GaAl2P3 (Imm2), at 8 GPa
functional: HSE06
computed minimum direct energy gap: 2.499 eV

Ga2AlBSb4 (P3m1), +1% biaxial strain in the (0001) plane
functional: OFR2
density of states within about 0.2 eV of the Fermi energy: 0.044 states/eV per atom
energy difference ΔE with respect to the unstrained lattice: 1.711 meV per atom
mean biaxial stress (tension positive): 1.252 GPa

tetragonal Sc₃AgGa₂ (P4/mmm)
functional: r²SCAN
lowest optical-branch frequency at the BZ center (negative for an imaginary mode): 85.47 1/cm

tetragonal ordered AuBr₀.₅I₀.₅ (P4₂cm)
functional: LC-ωPBE
computed bandgap: 6.82 eV

tetragonal niobium tetrafluoride (I4/mmm), +1% uniaxial strain along [100]
functional: vdW-DF2
density of states within about 0.2 eV of the Fermi energy: 0.554 states/eV per atom
energy difference ΔE with respect to the unstrained lattice: 0.717 meV per atom
uniaxial stress σ (positive in tension): 2.390 GPa

Y3CuAl3Ge2 (P-62m)
functional: AM05
density of states within about 0.2 eV of the Fermi energy: 0.441 states/eV per atom

NaCl-type magnesium selenide, -4.5% uniaxial strain along [111], other dimensions held
functional: r²SCAN
lowest optical-branch frequency at the BZ center (negative for an imaginary mode): 206.6 1/cm
average ε_∞: 5.774
static refractive index n(0) averaged over directions: 2.403
birefringence Δn (n_e − n_o): -0.016
expt.: unstrained MgSe (rock salt, Fm-3m): refractive index = 2.44 (at 589 nm); unstrained MgSe (rock-salt, Fm-3m): electronic permittivity = 5.95

orthorhombic Sc₃ZrTi₂Co₆ (Cmmm)
functional: GGA-PBEsol
V/N: 14.2 Å³ per atom

triclinic ordered Ba₀.₅Ca₀.₅Ge₂S₅ (P1)
functional: mBJ
computed minimum direct energy gap: 1.545 eV

trigonal ZrSSe (P3m1)
functional: PBE0
computed bandgap: 2.00 eV
expt.: ZrSSe (alloy, P-3m1): band gap = 1.32 eV (optical absorption)

3R-NbSe2 (R3m)
functional: rVV10
density of states within about 0.2 eV of the Fermi energy: 0.994 states/eV per atom
average Fermi velocity: 2.236 10⁵ m/s

rhombohedral Ca₂Rh₃Al (R3̄m)
functional: WC
computed bandgap: 0.00 eV